Formula  Symmetry  System  measured  Theory  Remark  Result
Zr$_2$TaGe$_2$ (1 1 1) surface  P4/mbm, tetragonal  -  -  r2SCAN+rVV10  -  surface energy 2.33 J/m²
Cd$_2$PCl$_2$  P2$_1$/c, monoclinic  -  volume 23.90 Å³/atom (diffraction)  r2SCAN+rVV10  -  volume 23.8 Å³ per atom
CoTa$_2$O$_6$  P4$_2$/mnm, tetragonal  -  -  r2SCAN+U  -  largest atomic moment 2.63 μB; magnetisation 0.00 T; lead of parallel spins over the best other order -3 meV per magnetic atom
AgSi$_{15}$B$_8$P$_8$  C2, monoclinic  -  -  r²SCAN  -  volume 15.4 Å³ per atom
Pd$_4$AuB (3 1 $\bar{2}$) surface  C2/m, monoclinic  -  -  r²SCAN  on (31−2), with the saddle 0.49 eV below the gas  barrier to splitting gaseous H2S in r2SCAN 0.00 eV
In$_{15}$AlSb$_{16}$ (0 2 1) surface  Cm, monoclinic  -  -  r²SCAN  -  surface energy 0.40 J/m²
TaVO$_5$  C2/c, monoclinic  -  -  r2SCAN+U  -  shear modulus 41 GPa; Young's modulus 100 GPa
Ca$_{10}$Si$_3$O$_{12}$(SO$_4$)$_3$F$_2$ (10$\bar{1}$2) surface  P$\bar{6}$, hexagonal  -  -  r²SCAN  -  surface energy 0.88 J/m²
La$_3$HgO$_2$  P$\bar{3}$m1, trigonal  -  -  r²SCAN  -  shear modulus 35 GPa; Young's modulus 92 GPa
TiTa$_3$B$_4$  Pmm2, orthorhombic  -  -  r²SCAN  -  magnetic moment 0.00 μB per atom
Ca$_2$Pd$_2$Ag (1 1 2) surface  Immm, orthorhombic  -  -  r²SCAN  -  surface energy 0.86 J/m²
Y$_5$AuSe$_4$  I4/m, tetragonal  neutral selenium monovacancy  -  r²SCAN  -  change of the net moment by a vacancy 0.00 μB
Cu$_2$BeSnTe$_4$  I$\bar{4}$, tetragonal  -  -  r2SCAN+rVV10  -  volume 26.6 Å³ per atom
Fe5Ga3Ge2  C2/m  -  -  r²SCAN  -  bulk modulus 116 GPa
CaLaMnNbO$_6$  Pc, monoclinic  -  -  r²SCAN  -  volume 12.8 Å³ per atom
perovskite ScRhO$_3$  -  -  -  r²SCAN  -  magnetic moment 0.00 μB per atom
calcite-type VBO3  R-3c  start: r²SCAN  -  DFT (r2SCAN)  -  band gap of the r2SCAN run from which G0W0 starts 0.40 eV
Ag$_3$BiSe$_4$  P$\bar{1}$, triclinic  -  -  r²SCAN  -  electronic permittivity by r2SCAN 15.36
YFe$_3$Al$_2$  Cmmm, orthorhombic  -  -  r²SCAN  -  shear modulus 70 GPa; Young's modulus 171 GPa
Sc$_5$SiSe$_4$  I4/m, tetragonal  -  -  r²SCAN  -  formation energy -1.67 eV per atom
SnGe$_4$Te$_4$Se  R3m, rhombohedral  -  -  vdW-DF-cx  -  density 6.21 g/cm³; energy above competing phases 8 meV/atom
HgC$_3$NH$_{10}$I$_3$  P2$_1$/c, monoclinic  neutral iodine monovacancy, I-rich  -  r2SCAN+rVV10  -  formation energy 1.75 eV
tetragonal double perovskite Sr$_2$GaSbO$_6$  -  -  -  HSEsol  -  magnetic moment 0.00 μB per atom
Bi$_2$GeTe$_4$ (0001) surface  R$\bar{3}$m, rhombohedral  -  -  DD-RSH-CAM, as a correction to r2SCAN+rVV10  -  ionisation energy by DD-RSH-CAM 4.69 eV; electron affinity by DD-RSH-CAM 4.09 eV
alpha-NbO$_2$  I4$_1$/a, tetragonal  copper interstitial  -  r²SCAN  may include the filling of a band  binding energy of one added Cu atom -2.91 eV
Sr4BiAsO  I4mm  -  -  r2SCAN+rVV10  -  density 5.23 g/cm³; energy above competing phases -1 meV/atom; cohesive energy 4.13 eV/atom
Ga$_{15}$OsSe$_{40}$  P1, triclinic  -  -  r2SCAN+rVV10  -  formation energy -0.42 eV per atom
Bi2TeS2  R3m  -  -  HSE  -  theoretical band gap 1.00 eV
K2ZnSe2  Ibam  -  band gap 3.4 eV (powder, diffuse reflectance)  HSE  -  theoretical band gap 3.21 eV
Pr$_2$PtO$_4$  I4/mmm, tetragonal  -  -  HSE  4f levels left out  theoretical least direct gap 2.26 eV
TbPdSn (1 0 1) surface  Pnma, orthorhombic  -  -  RPBE  -  adsorption energy of H by RPBE -0.38 eV
Sr$_2$Rh$_3$Sn (10$\bar{1}$1) surface  R$\bar{3}$m, rhombohedral  -  -  the study of adsorption in HSE06 (starting from r2SCAN's structures)  -  adsorption energy of CO by HSE06 -2.77 eV